First-principles data

hexagonal La₂O₂S(11-20) (space group #164) (8.1 Å thin film) was studied in optB86b-vdW, where its CBM depth below vacuum equals 2.02 eV.
Within HSE06+D3(BJ), zinc-blende MgO(1 1 0) (6.5 Å thin film) is found to have a CBM depth below vacuum of 2.29 eV. In experiments on MgO (Fm-3m), the electron affinity is 1 eV.
Within LDA, Mg₃SSe₂(11-20) (space group #156) (4.1 Å thin film) is found to have a CBM depth below vacuum of 3.59 eV.
Within r²SCAN, a sheet of ordered PtSe₀.₇₅S₀.₂₅Te (remark: doubtful) is found to have a CBM depth below vacuum of 4.88 eV.
A sheet of MgSnGe4O6 was studied in r²SCAN (remark: doubtful), where its CBM depth below vacuum equals 2.77 eV.
Within PBEsol, the (11-20) surface of HgZnSSe (space group P3m1) (8.0 Å film) is found to have a CBM depth below vacuum of 4.36 eV.
A sheet of ordered InTe₀.₅Se₀.₅ (space group #160) (2 monolayers) was studied in HSE06@PBE (remark: doubtful), where its CBM depth below vacuum equals 4.07 eV.
Within rSCAN, α-LiAlO₂(11-20) (5.6 Å thin film) is found to have a CBM depth below vacuum of 2.19 eV.
Within vdW-DF-cx, a sheet of orthorhombic GeS (3 monolayers) is found to have a CBM depth below vacuum of 3.63 eV. In experiments on GeS (Pnma), the electron affinity is 4.11 eV (photoemission ionisation energy minus band gap).
Within PW91, cubic K₂PtBr₆(1 1 1) (11.5 Å thin film) is found to have a CBM depth below vacuum of 4.94 eV.
ordered Zn₀.₅Hg₀.₅S₀.₅Te₀.₅(11-20) (space group #156) (6.5 Å thin film) was studied in PBE, where its CBM depth below vacuum equals 4.24 eV.
A neutral Sb-on-Bi antisite defect in a sheet of BiSbTe₃ (35-site supercell) was studied in HSE03, where its CBM depth below vacuum equals 4.51 eV.